Computed values

DFT-r2SCAN gives the (110) surface of MgZr2Pt (P4mm) (11.7 Å film) a mean distance to the nearest neighbour of 2.826 Å, a distance between the film's outermost nuclei of 9.583 Å and a shortest distance between two atoms of 2.694 Å.

HSE06+D3 predicts that a 2D form of As2OS2 (#1) (2-layer stack) has a computed band gap of 2.5 eV.

As measured, GeO2 (P42/mnm) has a volume of 9.21 Å³/atom (diffraction). DFT-PBEsol gives beta-quartz germania (#180) a volume of 16 Å³ per atom.

DFT-PBEsol gives neutral antisite indium on the strontium sublattice (12-fold site) in Sr9In3O2 (#164) (relative to the pure elements, supercell of 28 atoms) a formation energy of 0.7 eV.

DFT-HSE06 predicts that PtNiAl2 (#119) has a density of states within about 0.4 eV of the Fermi level of 0.189 states/eV per atom.

HISS predicts that a 2D form of PH4Br (phosphonium bromide) (#129) (2-layer stack) has a computed smallest direct gap of 5.125 eV.

DFT-r2SCAN predicts that the (010) surface plane of Pd5Te (#12) (7.9 Å slab) has a mean distance to the nearest neighbour of 2.587 Å, a distance between the film's outermost nuclei of 7.252 Å and a shortest distance between two atoms of 2.523 Å.

PET-OMat-S (machine-learned potential) predicts that Ta2VNi6Zn3 (Cmmm) has a transverse speed of sound in a polycrystal of 2.577 km/s and an elastic Debye temperature of 367.4 K.

DFT-r2SCAN predicts that Fe2RuSn3 (Imma) has a magnetic moment of 0.8 μB per atom.

DFT-PBEsol predicts that HfPb5O8 (#1) (middle pair) (remark: doubtful: the reference from which the result counts may be unsound) has an interaction energy of the pair (negative for attraction) of 2.105 eV.

DFT-r2SCAN gives La3Zn8In3 (C2/m) a lattice constant a of 14.31 Å, a lattice constant b of 9.768 Å and a lattice constant c of 4.491 Å.

HISS predicts that the (100) surface plane of LaRh2P2 (#129) (12.5 Å slab) has a density of states within about 0.2 eV of the Fermi level of 0.224 states/eV per atom.

r2SCAN+SOC gives Ba6Sr2Pd (#225) a formation energy of -0.2 eV per atom.

DFT (LDA) predicts that TiRh8 (I4/mmm) has a computed band gap of 0.0 eV.

DFT-r2SCAN gives Zn substituting for Al in MnFe2Al (I4/mmm) (1 in 8) (remark: doubtful: it includes the strain energy of another functional's geometry) a substitution energy of 3.0 eV.

SOGGA gives Sc3Cu6Ga5 (C2/m) a density of states within about 0.4 eV of the Fermi level of 0.505 states/eV per atom.

DFT-PBEsol predicts that ZnCdHg6S4Te2Se2 (#8) has a formation energy of -0.3 eV per atom.

DFT-r2SCAN predicts that substitutional hafnium on the titanium site in TiPtGa (#194) (on 1 of 12 sublattice sites) has a lattice constant a of 4.384 Å, a lattice constant c of 5.541 Å, a mean distance from the doped site to its 14 nearest neighbours of 2.906 Å and a change in volume per atom of 1.032 %.

optPBE-vdW gives substitutional zinc on the phosphorus site in Pu4As3P (#221) (on 1 of 4 sublattice sites) a substitution energy of 2.8 eV.

DFT-r2SCAN gives substitutional tin on the silicon site (3-fold site) in La2CuSi2 (#12) (on 1 of 12 sublattice sites) a substitution energy of 0.3 eV.

DFT-r2SCAN gives the (110) surface plane of CdSnSb2 (#122) (18.4 Å slab) a mean distance to the nearest neighbour of 2.812 Å, a distance between the film's outermost nuclei of 17.13 Å and a shortest distance between two atoms of 2.735 Å.

DFT-HSE06 gives CdZn3S2Se2 (#8) a shortest distance between two atoms of 2.326 Å.

SCAN predicts that a 2D form of WMoSeTe3 (#31) (1L) (remark: doubtful) has an electron affinity of 3.9 eV.

DFT (LDA) predicts that substitutional cobalt on the palladium site in MnFe3PdNi (#6) (on 1 of 6 sublattice sites) (remark: doubtful: a reported test of magnetic order or of stability may not show what is said of it) has a net spin moment of the cell of 73.47 μB and a largest spin moment on one atom of 3.008 μB.

DFT-PBEsol gives the (100) surface plane of EuGa2Al2 (#139) (4.2 Å slab) a mean distance to the nearest neighbour of 2.710 Å, a distance between the film's outermost nuclei of 2.273 Å and a shortest distance between two atoms of 2.577 Å.

MACE-MPA-0 (machine-learned potential) predicts that a neutral Te vacancy (site 3 of 4) in NbW3Se4Te4 (P3m1) (36-atom cell, from the pure elements) (remark: doubtful: it includes the strain energy of another functional's geometry) has a formation energy of 1.8 eV.

DFT-HSE06 gives the (110) surface plane of CsPdBr3 (#15) (19.0 Å slab) an electron affinity of 3.8 eV.

DFT-HSE06 predicts that the (11-20) surface plane of CsRbZn2P2 (#164) (10.2 Å slab) has an ionization energy of 3.7 eV.

HSEsol gives the (110) surface plane of Ti2Al3 (#83) (4.4 Å slab) (remark: doubtful: it includes the strain energy of another functional's geometry) a surface energy of 2.5 J/m².

PET-OMAD-S (machine-learned potential) predicts that a neutral selenium-site vacancy (site 4 of 4) in MgZn4Se4Te (#8) (relative to the pure elements, supercell of 30 atoms) has a formation energy of 3.4 eV.

PET-OMat-S (machine-learned potential) predicts that substitutional platinum on the nickel site in YRh2NiSi2 (#74) (on 1 of 6 sublattice sites) has a substitution energy of -0.3 eV.

r2SCAN+rVV10 gives substitutional iron on the silicon site in orthorhombic zinc silicon nitride (#33) (on 1 of 8 sublattice sites) a substitution energy of 4.9 eV.